pilsenite (Bi4Te3) [R-3m] by r2SCAN+D4 -> atomic volume 33.8 Å3/atom [experiment: volume = 34.22 Å³/atom (diffraction)]
orthorhombic ordered CdTe₀.₂₅Se₀.₇₅ [Pmm2] by r2SCAN+rVV10 -> largest principal value of the r2SCAN BTE lattice thermal conductivity tensor at 300 K 3.91 W/(m K)
Rb4Zn9Sb14 [P23] by HSE06 -> theoretical density 5.33 g/cc, decomposition energy ΔEd (compound minus competing phases) 47 meV/atom
orthorhombic GdB₃O₆ [Ibam] by r2SCAN (remark: the magnetic order is undecided) -> magnetic moment 0.00 μ_B/atom
rhombohedral La₃GaO₆ [R3̄], (112̄3) face by PBEsol -> E_surf 0.80 J m⁻²
monoclinic HfP₂O₇ [P2₁/c] by HSEsol -> enthalpy of formation -2.87 eV per atom
orthorhombic Sr₂MgAs₂ [Cmc2₁] by HSEsol -> calculated direct gap Eg^dir 1.86 eV, bandgap calculated with spin–orbit coupling (SOC) 1.71 eV, theoretical density 4.13 g/cc, decomposition energy ΔEd (compound minus competing phases) -28 meV/atom
orthorhombic GaTeCl [Pnnm] by HSE06+D3 -> atomic volume 27.8 Å3/atom [experiment: volume = 28.80 Å³/atom (diffraction)]
LaCuO2 [P63/mmc] by PBEsol -> full-QHA αV/3 at 300 K (PBEsol) 3.1 ppm/°C, proportion of the positive thermal expansion contribution cancelled by negative-Grüneisen phonons at 300 K in PBEsol 51 %
orthorhombic MnTcO₃ [Pnma] by r2SCAN+U with independent particles and r2SCAN+U's gap -> polarization anisotropy of the absorption onset 0.24 eV, electronic contribution to the relative permittivity at the independent-particle level 8.29, absorption coefficient at 589 nm 24.83 per μm, theoretical maximum solar cell efficiency for a film 50 nm thick 11.4 %
rock-salt NdN by r2SCAN -> incompressibility 147 GPa [experiment: bulk modulus = 146 GPa (high-pressure powder X-ray diffraction)]
ZnSb2O4 [P42/mbc] by HSE06 -> enthalpy of formation -1.35 eV per atom
orthorhombic PHF₄ [Cmcm] by r2SCAN+rVV10 -> shear modulus G 7 GPa, elastic modulus (E) 17 GPa
triclinic ordered CdSn₀.₂₅Ge₀.₅Si₀.₂₅As₂ [P1] by r2SCAN+rVV10 -> incompressibility 64 GPa
cubic Zr₃CdO [Pm3̄m], (110) face by r2SCAN -> E_surf 1.70 J m⁻²
ZnAlAsSe [R3m], temperature: 300 by r2SCAN+rVV10 -> κph ∥ c (300 K, BTE, r2SCAN) 16.57 W/(m K)
Cu2Pa4O11 [C2/c] by r2SCAN+U -> incompressibility 138 GPa
tetragonal BeSiB₂N₄ [I4̄2m] by r2SCAN -> magnetic moment 0.00 μ_B/atom
LiCuPo [F-43m], (111) surface by r2SCAN -> E_surf 0.55 J m⁻²
orthorhombic ZrPdSb [Pnma] by r2SCAN (remark: with spin-orbit coupling) -> decomposition energy ΔEd (compound minus competing phases) 31 meV/atom
Ta(AsO3)(TeO3) [P21] by a fit to the RPA's screening (on r2SCAN's bands) -> screening parameter μ 1.32 Å⁻¹
monoclinic PbSnSe₂ [P2₁/c], temperature: 600, bands: hse06, carriers: electrons, doping: 19 by AMSET without the carriers' screening of phonons (r2SCAN's bands fitted to HSE06's, with spin-orbit coupling) -> μn at 600 K from AMSET 43 cm²/Vs, AMSET-calculated n-type mobility at 600 K along the axis with the second-highest mobility 41 cm²/Vs, polar optical phonon (POP) fraction of intrinsic electron scattering at 600 K 98 %, polar optical phonon scattering rate of electrons in the pure crystal at 600 K 111.0 per ps, electron mobility at n = 10¹⁹ cm⁻³ and 600 K (AMSET) 41 cm²/Vs, electrical conductivity σ calculated with AMSET for 10¹⁹ cm⁻³ electron doping at 600 K 65 S/cm
tetragonal KCoO₂ [P4/nmm] by r2SCAN+U+rVV10 (remark: the magnetic order is undecided) -> magnetic moment 0.00 μ_B/atom
Ca2B2O5 [P21/c] by r2SCAN -> electronic part of the relative permittivity (εel) 2.75, lowest optic-mode frequency ω_opt,min 81 cm-1, highest Γ-point phonon frequency including LO–TO splitting 1496 cm-1, dielectric factor 1/ε∞ − 1/ε0 in the Fröhlich coupling 0.223